First-principles data

PBE gives NaLaHf₂O₆ [I-42m] a crystal density of 7.501 g/cc, an average nearest-neighbor distance of 2.183 Å, a unit cell dimension a of 5.716 Å, a unit cell dimension c of 8.331 Å and an average of the 6 shortest interatomic distances from the Hf site of 2.089 Å.

rev-vdW-DF2 gives Ge₂SbGaS₅ [P3m1] a crystal density of 4.421 g/cc, an average nearest-neighbor distance of 2.607 Å, a unit cell dimension a of 3.767 Å, a unit cell dimension c of 15.19 Å and a mean first-shell distance at the S site of 2.675 Å.

PBEsol predicts that Li₃Ga [Fm-3m] has a crystal density of 2.423 g/cc.

PBEsol predicts that CuZrH₆ [R-3m] has a crystal density of 5.235 g/cc, an average nearest-neighbor distance of 1.852 Å, a unit cell dimension a of 3.252 Å, a unit cell dimension c of 16.70 Å and an average of the 8 shortest interatomic distances from the Cu site of 1.902 Å.

PBE gives Li₂PtIn [F-43m] a crystal density of 8.269 g/cc, an average nearest-neighbor distance of 2.764 Å, a unit cell dimension a of 6.383 Å and an average of the 8 shortest interatomic distances from the In site of 2.764 Å.

PBE predicts that ordered HgCaAs₀.₅Sb₀.₅ [P4mm] has a crystal density of 5.889 g/cc, an average nearest-neighbor distance of 2.851 Å, a unit cell dimension a of 5.676 Å, a unit cell dimension c of 5.934 Å and a mean first-shell distance at the Hg site of 2.776 Å.

PBE+D3(BJ) predicts that AlLuO3 [P3m1] has a crystal density of 7.146 g/cc, an average nearest-neighbor distance of 1.934 Å, a unit cell dimension a of 3.247 Å, a unit cell dimension c of 6.363 Å and an average of the 6 shortest interatomic distances from the Lu site of 2.187 Å. As measured, AlLuO3 (perovskite, Pnma) has a density of 8.3 g/cm³ (single crystal, Ce-activated).

PBE+D3(BJ) predicts that ordered ZrSe₀.₅Te₁.₅ [P-3m1] has a crystal density of 6.367 g/cc, an average nearest-neighbor distance of 2.833 Å, a unit cell dimension a of 3.818 Å, a unit cell dimension c of 26.61 Å and an average of the 6 shortest interatomic distances from the Zr site of 2.853 Å.

PBE+D3(BJ) predicts that AsPSeTe₂ [R3m] has a crystal density of 6.012 g/cc, an average nearest-neighbor distance of 2.743 Å, a unit cell dimension a of 3.866 Å, a unit cell dimension c of 28.17 Å and an average of the 6 shortest interatomic distances from the P site of 2.710 Å.

PBE predicts that LaB₅P [P4mm] has a crystal density of 4.312 g/cc, an average nearest-neighbor distance of 1.889 Å, a unit cell dimension a of 4.194 Å, a unit cell dimension c of 4.903 Å and an average of the 24 shortest interatomic distances from the La site of 3.287 Å.

PBE predicts that zirconium carbide (ZrC) [P6₃/mmc] (started as NiAs type) has a crystal density of 6.212 g/cc, an average nearest-neighbor distance of 2.402 Å, a unit cell dimension a of 3.302 Å, a unit cell dimension c of 5.846 Å and a shortest interatomic distance involving Zr of 2.402 Å. In experiments on ZrC (Fm-3m), the density is 6.5 g/cm³.

PBEsol predicts that SmMn2Si2 [I4/mmm] has a crystal density of 6.713 g/cc, an average nearest-neighbor distance of 2.480 Å, a unit cell dimension a of 3.881 Å, a unit cell dimension c of 10.39 Å and an average of the 16 shortest interatomic distances from the Sm site of 3.137 Å. In the lab, it shows a = 3.973, c = 10.503 Å (tetragonal ThCr2Si2-type, 300 K, powder XRD).

PBE gives LaBiAl₂O₆ [P-3m1] a crystal density of 6.120 g/cc, an average nearest-neighbor distance of 1.977 Å, a unit cell dimension a of 3.660 Å, a unit cell dimension c of 11.65 Å and an average of the 6 shortest interatomic distances from the Bi site of 2.389 Å.

PBEsol gives TaOs2Al [Fm-3m] a crystal density of 16.65 g/cc, an average nearest-neighbor distance of 2.671 Å, a unit cell dimension a of 6.169 Å and an average of the 8 shortest interatomic distances from the Ta site of 2.671 Å.

LDA predicts that indium nitride (InN) has a crystal density of 7.080 g/cc, an average nearest-neighbor distance of 2.139 Å, a unit cell dimension a of 3.508 Å, a unit cell dimension c of 5.670 Å and an average of the 4 shortest interatomic distances from the In site of 2.141 Å. Measurements on it find a density of 6.81 g/cm³ (wurtzite, 300 K) and a = 3.533, c = 5.692 Å.

PBE predicts that cubic ruthenium diselenide has a crystal density of 7.970 g/cc, an average nearest-neighbor distance of 2.495 Å, a unit cell dimension a of 5.999 Å and an average of the 4 shortest interatomic distances from the Se site of 2.499 Å. Measurements on RuSe2 (Pa-3) find a density of 8.25 g/cm³ (pyrite) and a = 5.933 Å (pyrite).

r2SCAN gives WZrTi2Si8 [Amm2] a crystal density of 5.596 g/cc, an average nearest-neighbor distance of 2.509 Å, a unit cell dimension a of 7.121 Å, a unit-cell parameter b of 3.551 Å, a unit cell dimension c of 13.98 Å and an average of the 10 shortest interatomic distances from the W site of 2.729 Å.

PBE gives zinc zirconate (ZnZrO₃) [R3c] a crystal density of 5.686 g/cc, an average nearest-neighbor distance of 2.027 Å, a unit cell dimension a of 5.340 Å and a unit cell dimension c of 14.52 Å.

r2SCAN predicts that Al2PAs [P-4m2] has a crystal density of 3.068 g/cc, an average nearest-neighbor distance of 2.400 Å, a unit cell dimension a of 3.940 Å, a unit cell dimension c of 5.573 Å and a shortest interatomic distance involving Al of 2.387 Å.

rev-vdW-DF2 predicts that CaLaC12 [P4/mmm] has a crystal density of 2.725 g/cc, an average nearest-neighbor distance of 1.546 Å, a unit cell dimension a of 4.362 Å, a unit cell dimension c of 10.35 Å and an average of the 16 shortest interatomic distances from the Ca site of 2.807 Å.

r2SCAN gives CaIn₂ [Fd-3m] a crystal density of 5.532 g/cc, an average nearest-neighbor distance of 3.235 Å, a unit cell dimension a of 8.652 Å and an average of the 6 shortest interatomic distances from the In site of 3.059 Å.

PBEsol gives TaCoNiSi₂ [I-4m2] a crystal density of 9.434 g/cc, an average nearest-neighbor distance of 2.327 Å, a unit cell dimension a of 3.552 Å, a unit cell dimension c of 9.896 Å and an average of the 16 shortest interatomic distances from the Ta site of 2.903 Å.

PBE predicts that ordered Hg₀.₅Zn₀.₅S₀.₇₅Te₀.₂₅ [P3m1] has a crystal density of 6.108 g/cc, an average nearest-neighbor distance of 2.497 Å, a unit cell dimension a of 4.132 Å, a unit cell dimension c of 13.90 Å and an average of the 4 shortest interatomic distances from the Hg site of 2.652 Å.

PBE gives ZnTeO4 [P2/c] a crystal density of 6.070 g/cc, an average nearest-neighbor distance of 1.944 Å, a unit cell dimension a of 4.780 Å, a unit-cell parameter b of 5.767 Å, a unit cell dimension c of 5.120 Å and a conventional-cell β of 95.00 deg.

PBE gives GeSi₂ [C2/m] a crystal density of 3.310 g/cc, an average nearest-neighbor distance of 2.386 Å, a unit cell dimension a of 13.04 Å, a unit-cell parameter b of 3.937 Å, a unit cell dimension c of 5.564 Å and a conventional-cell β of 115.2 deg.

PBEsol predicts that ordered PbTe₀.₅S₀.₅ [P4/mmm] has a crystal density of 7.966 g/cc, an average nearest-neighbor distance of 3.103 Å, a unit cell dimension a of 4.389 Å, a unit cell dimension c of 6.212 Å and an average of the 6 shortest interatomic distances from the Pb site of 3.104 Å.

PBEsol predicts that silane (SiH₄) [Cmcm] has a crystal density of 1.567 g/cc, an average nearest-neighbor distance of 1.057 Å, a unit cell dimension a of 3.716 Å, a unit-cell parameter b of 9.305 Å, a unit cell dimension c of 3.938 Å and an average of the 3 shortest interatomic distances from the Si site of 2.097 Å.

PBEsol predicts that β-beryllium oxide has a crystal density of 2.901 g/cc, an average nearest-neighbor distance of 1.618 Å, a unit cell dimension a of 4.614 Å, a unit cell dimension c of 2.690 Å and a shortest interatomic distance involving Be of 1.618 Å. When it is measured, the density is 2.69 g/cm³ (β, tetragonal, theoretical density, high-temperature phase) and a = 4.75, c = 2.74 Å (β, high-temperature phase, prepared at 2100 C, X-ray diffraction).

PBE+D3(BJ) gives ScSbSTe2 [R3m] a crystal density of 5.693 g/cc, an average nearest-neighbor distance of 2.810 Å, a unit cell dimension a of 3.997 Å, a unit cell dimension c of 28.71 Å and an average of the 6 shortest interatomic distances from the Sc site of 2.772 Å.

PBEsol gives Cu₈O₂SeS [F-43m] (-2% biaxial strain in the (001) plane) a crystal density of 5.546 g/cc, an average nearest-neighbor distance of 1.888 Å, a shortest O nearest-neighbour distance of 1.808 Å, a maximum first-shell bond length around oxygen of 1.861 Å and a (001) out-of-plane strain of 3.707 %.

PBEsol predicts that InAlGa2Se6 [Cm] has a crystal density of 5.382 g/cc, an average nearest-neighbor distance of 2.463 Å, a unit cell dimension a of 16.51 Å, a unit-cell parameter b of 3.865 Å, a unit cell dimension c of 7.462 Å and a conventional-cell β of 101.9 deg.

PBEsol gives 3C-silicon carbide [F-43m] (+1.2% uniaxial strain along [001]) a crystal density of 3.196 g/cc, an average nearest-neighbor distance of 1.891 Å, a shortest Si nearest-neighbour distance of 1.891 Å, a maximum first-shell bond length around silicon of 1.891 Å and an average lateral strain of -0.303 %. Experimentally, unstrained SiC (3C, F-43m) has a density of 3.21 g/cm³.